Benchmark for C16H10Br12 (P-1)

Volume. Calculations give 16.63 Å³/atom with r2SCAN+rVV10. Measurements give 17.33 Å³/atom (298 K, diffraction).